Formula	Space group	System	Method	Remark	Result	observed
Hg5S3SeTe	Imm2	-	DFT-PBEsol	-	Hill shear modulus 13.04 GPa; Young's modulus (Voigt–Reuss–Hill average) 36.19 GPa; Voigt-Reuss-Hill Poisson ratio ν$_{VRH}$ 0.388; speed of sound (longitudinal, polycrystalline) 3.019 km s⁻¹; S-wave velocity of the polycrystalline material 1.292 km s⁻¹; Debye temperature from elastic wave velocities 143.6 K	-
Cu3Pt	I4/mmm	-	DFT (LDA)	-	E$_f$ -0.11 eV atom⁻¹	Cu3Pt (Pm-3m): formation enthalpy -43.2 kJ/mol
triclinic BaSrAgAuO$_4$	P$\bar{1}$	-	DFT (r2SCAN)	doubtful	mean clamped-ion dielectric constant 7.172; polarization-averaged long-wavelength refractive index 2.678	-
NaCl-type BaTe	-	P = 0.5 GPa	PET-OMAD-S+D3(BJ) (machine-learned potential)	-	mean phonon thermal conductivity κ$_{ph}$ at a temperature of 300 K 9.955 W/(m·K); isotropic average of the lattice thermal conductivity tensor at room temperature in the absence of isotopic disorder 10.16 W/(m·K)	-
trigonal Ti$_4$Ga$_2$CN	P$\bar{3}$m1	-	optB88-vdW	doubtful: it includes the strain energy of another functional's geometry	E$_f$ -1.09 eV atom⁻¹	-
cubic CaPdAg$_4$	F$\bar{4}$3m	-0.5% biaxial strain parallel to (111)	DFT-PBEsol	without LO-TO splitting	highest phonon wavenumber at q = 0 (without LO–TO splitting) 273 cm-1	-
tetragonal Sc$_2$S	P4/nmm	+1.5% biaxial strain parallel to (100)	HISS	-	frequency of the lowest Γ-point optical mode (negative values denote imaginary frequencies) 93.22 cm-1	-
tetragonal PoGa$_2$Te$_4$	I4/m	-	DFT (r2SCAN)	-	frequency of the lowest Γ-point optical mode (negative values denote imaginary frequencies) 64.11 cm-1; mean clamped-ion dielectric constant 11.33; polarization-averaged long-wavelength refractive index 3.366	-